First-principles data

LDA+SOC gives TaC2 (P6/mmm) a density of electronic states g(E) within roughly 0.2 eV on either side of the Fermi level of 0.470 states/eV per atom and a mean magnitude of the group velocity on the Fermi surface of 7.465 10⁵ m/s.
HSE06 gives Li8SF6 (R-3) a theoretical smallest direct gap of 6.488 eV.
LDA predicts that Al8Cu (I4/mmm) has a density of electronic states g(E) within roughly 0.2 eV on either side of the Fermi level of 0.323 states/eV per atom.
r²SCAN gives NiPtFe2Si4 (Amm2) a net magnetization of 0.36 μB/atom.
HSE06 gives CV2 (P-3m1) (biaxially strained by +2% in the (11-20) plane) a cell volume per atom of 10.8 Å³/atom. As measured, unstrained CV2 (Pbcn) has a volume of 10.99 Å³/atom (diffraction).
optB88-vdW gives CO2 (carbon dioxide) (Pbcn) a theoretical band gap of 6.49 eV.
BEEF-vdW gives V3Te4 (C2/m) (remark: doubtful: it includes the strain energy of another functional's geometry) an enthalpy of formation of -0.22 eV atom⁻¹.
GW (G₀W₀@r²SCAN) gives weberite-type NbLa3O7 (Pnma) (biaxially strained by -2.4% in the (100) plane) a theoretical band gap of 4.62 eV. As measured, unstrained NbLa3O7 (phase not stated) has a band gap of 3.9 eV (powder).
HSE06+D3(BJ) gives Ge2H2Cl4 (P21/c) (on the lattice of Si2H2Cl4) a theoretical band gap of 5.40 eV.
BEEF-vdW predicts that MnHg4Se4Te (I-4) has a density of electronic states g(E) within roughly 0.2 eV on either side of the Fermi level of 0.049 states/eV per atom, an electron spin polarization in an energy window around E_F of 73.35 % and a largest atomic spin magnetic moment of 4.174 μ_B.
HSE06 predicts that TaCuLi2S4 (Pc) has a theoretical band gap of 2.59 eV.
r²SCAN gives Sn2MoO6 (P4_2/mnm) a net magnetization of 0.22 μB/atom.